First-principles data

Al₄SiCN₄ in R3m, No. 160 / DFT (r2SCAN) / heat of formation: -1.34 eV/atom
MnFe4PSe4 in P2/c / DFT (r2SCAN) / heat of formation: -0.41 eV/atom
CuZn₂ScO₄ (copper zinc scandium oxide) in P-3m1, No. 164 / r²SCAN+rVV10 / heat of formation: -2.14 eV/atom
ScIn7O12 in C2/c / DFT (r2SCAN) / heat of formation: -2.09 eV/atom
MnN (manganese nitride) in F-43m, No. 216 / r²SCAN+rVV10 / heat of formation: -0.49 eV/atom
V₂W intermetallic in P-3m1, No. 164, spin polarisation off / DFT (r2SCAN) / heat of formation: -0.06 eV/atom
CdAl₂SiSb₄ in I-42m, No. 121 / r²SCAN+rVV10 / heat of formation: -0.10 eV/atom
Cs₂Ba₂₅Ti₂O₂₈ (cesium barium titanium oxide) in P4mm, No. 99 / r²SCAN+rVV10 / heat of formation: -2.78 eV/atom
MgFeIr in P4/nmm / DFT (r2SCAN) / heat of formation: -0.25 eV/atom
Al₂Si₆C₇O in Pmc2₁, No. 26 / DFT (r2SCAN) / heat of formation: -0.56 eV/atom
Au7Zn in I4/mmm / DFT (r2SCAN) / heat of formation: -0.07 eV/atom
CeMn₇Pt₂₄ intermetallic in Pm-3m, No. 221 / DFT (r2SCAN) / heat of formation: -0.56 eV/atom
Ba₃Si₄Te in I4/mcm, No. 140 / DFT (r2SCAN) / heat of formation: -0.82 eV/atom
CsYO2 in P63/mmc / DFT (r2SCAN) / heat of formation: -2.90 eV/atom
LiMgTiSbO₆ in R3, No. 146 / DFT (r2SCAN) / heat of formation: -2.51 eV/atom
CsHfTe₂ (cesium hafnium telluride) in R-3m, No. 166 / r²SCAN+rVV10 / heat of formation: -1.05 eV/atom
Nd₃Ge₂Si₄N₁₁ in P4bm, No. 100 / DFT (r2SCAN) / heat of formation: -1.21 eV/atom
NaBa8Cu3(AsO4)7(SO4) in P1 / r²SCAN+U / heat of formation: -2.20 eV/atom
MgNb2O6 in P-31m / hybrid DFT (HSE06) / heat of formation: -2.73 eV/atom; vs measured: MgNb2O6 (Pbcn): formation enthalpy -2576 kJ/mol (powder, DSC heat of reaction of MgO with Nb2O5)
half-Heusler YPtSb / DFT (r2SCAN) / heat of formation: -1.36 eV/atom
Eu3IrC4 in C2/m / r²SCAN+rVV10 / heat of formation: -0.34 eV/atom
Ga2IrO6 in Pnnm / DFT (r2SCAN) / heat of formation: -1.36 eV/atom
Co8Ge in C2/m / DFT (r2SCAN) / heat of formation: 0.04 eV/atom
TaNi2Ir in Cmcm / DFT (r2SCAN) / heat of formation: -0.50 eV/atom
CsIr₄Al₃Sn intermetallic in P4/nmm, No. 129 / r²SCAN+rVV10 / heat of formation: -0.72 eV/atom
PrNi3 in R-3m / DFT (r2SCAN) / heat of formation: -0.23 eV/atom
Li₂C₂ (lithium carbide) in Immm, No. 71 / r²SCAN+rVV10 / heat of formation: -0.07 eV/atom; vs measured: formation enthalpy -59.5 kJ/mol (orthorhombic, 298.15 K)
SrMg2F6 in P-31m / DFT (r2SCAN) / heat of formation: -3.95 eV/atom
Fe₂As (iron arsenide) in Amm2, No. 38 / DFT (r2SCAN) / heat of formation: 0.03 eV/atom
FeTiO₃ (iron titanium oxide) in P-1, No. 2 / r²SCAN+U / heat of formation: -2.59 eV/atom; vs measured: FeTiO3 (ilmenite, R-3): formation enthalpy -295.6 kcal/mol (298 K)
BeCN2 in P-1 / DFT (r2SCAN) / heat of formation: -0.53 eV/atom
Mo₇Tc₂Tl intermetallic in P4/nmm, No. 129, spin polarisation off / r²SCAN+rVV10 / heat of formation: 0.08 eV/atom